DFT results

RuCoPtNi [Pmmm] / rSCAN / calculated band gap: 0.00 eV
InAlP2 [P-4m2], on the lattice of GaAlP2 / HSE06@PBE / calculated band gap: 2.06 eV; vs expt.: In0.5Al0.5P (zincblende random alloy, F-43m): smallest direct gap = 2.6 eV (film, low-temperature optical absorption)
In2AlGaP3As [#25], external pressure of 2 GPa / HSE06@PBE / calculated band gap: 1.73 eV
GeSi5C2 [#160] / DFT-r2SCAN / calculated band gap: 0.00 eV
PbSi4C5 [#160] / DFT-PBE / calculated band gap: 0.29 eV
3R-CuAlO2 / DFT-HSE06 / calculated band gap: 3.32 eV
MgSnZn2O4 [#8], +4.5% [001] uniaxial strain / LDA (VWN) / calculated band gap: 0.80 eV
c-BP, biaxial ε∥ = +1.6%, (001) plane / PW91 / calculated band gap: 0.98 eV; vs expt.: unstrained BP (adamantine, F-43m): band gap = 2.0 eV (300 K)
HfSSe [#156] / DFT-HSE06 / calculated band gap: 1.31 eV
Al2SiO5 [#15] / HSE06@PBE / calculated band gap: 7.94 eV; vs expt.: Al2SiO5 (Pnma): band gap = 9.1 eV (single crystal, XPS valence edge plus core-level electron energy loss onset)
AlZrN2 [#166], in the AlMoN2 lattice / DFT-PBE / calculated band gap: 0.00 eV
marcasite-type RuP2, biaxial ε∥ = +1.5%, (100) plane / DFT-PBEsol / calculated band gap: 0.44 eV; vs expt.: unstrained RuP2 (Pnnm): optical gap = 0.8 eV (single crystal, 298 K, contains 0.85 wt% Sn from flux, optical absorption edge)
trirutile FeTa2O6, ISPIN = 1 / DFT-HSE06 / calculated band gap: 2.15 eV
TaMoN2 [Imm2] / PW91 / calculated band gap: 0.00 eV
In2PbHfO4 [P-3m1] / DFT-r2SCAN (remark: doubtful: it relaxed to a cell whose proportions differ from the given one's by over 8%) / calculated band gap: 0.00 eV
VFeBi [#216] / GW (G0W0@PBE) / calculated band gap: 0.41 eV
cassiterite (SnO2) / PBE0@PBE / calculated band gap: 3.48 eV; vs expt.: band gap = 3.6 eV (300 K, optical)
SnSi2O6 [#21], +2.4% [010] uniaxial strain / DFT-PBE / calculated band gap: 3.44 eV
AlP [#166] / rVV10 / calculated band gap: 0.79 eV; vs expt.: AlP (F-43m): band gap = 2.45 eV (300 K)
Li3Sb [Fm-3m], on the lattice of Li3Bi / HSE06@PBE / calculated band gap: 1.15 eV; vs expt.: unstrained Li3Sb (β, Fm-3m): band gap = 1.25 eV
ScAl3N4 [#156] / GW (G0W0@PBE) / calculated band gap: 4.45 eV
W3Mo2 [#69], biaxial ε∥ = +2%, (001) plane / DFT-PBEsol / calculated band gap: 0.00 eV
wurtzite GaAs, under uniaxial strain of -2.25% in the [11-20] direction, other dimensions fixed / GW (G0W0@PBE) / calculated band gap: 1.37 eV; vs expt.: unstrained GaAs (F-43m): band gap = 1.35 eV (direct)
MgSnO2 [#99], in the CdSnO2 lattice / PBE+rVV10L / calculated band gap: 1.46 eV